First-principles data

[PET-OMat-S (machine-learned potential)] Hf3Rh4Ni (space group P4/mmm, No. 123): formation energy = -0.7 eV per atom
[DFT (LDA)] SnSeTe (space group C2/m), +1% biaxial strain in the (100) plane (remark: doubtful: the average over energy may be far from the value at the Fermi level itself, and can even change the other way): density of states within about 0.2 eV of the Fermi level = 0.425 states/eV per atom
[DFT (PBEsol)] silver thioaluminate (space group Pna2_1, No. 33), uniaxially strained by +1.5% along [001]: calculated band gap = 1.9 eV; vs observed: unstrained AgAlS2 (I-42d): band gap 3.19 eV (single crystal, 300 K, thermoreflectance)
[N12] LiCa2AgCl6 (space group R3, No. 146), under 2 GPa: median energy of the optical transitions = 9.198 eV
[DFT (r2SCAN)] L21 Ni2CuSn, under 4 GPa: density of states within about 0.2 eV of the Fermi level = 0.504 states/eV per atom, mean Fermi velocity = 6.624 10⁵ m/s
[DFT (PBEsol)] Ti3Nb2V2 (space group C2/m, No. 12): bulk modulus = 148 GPa
[PBEsol+U] CdCr2SnO6 (space group R3, No. 146) (remark: doubtful): hole mass (harmonic mean over directions) = 3.450 m_e
[hybrid DFT (HSE06)] HfNb2TiO8 (space group P2/m, No. 10): magnetic moment = 0.2 μB per atom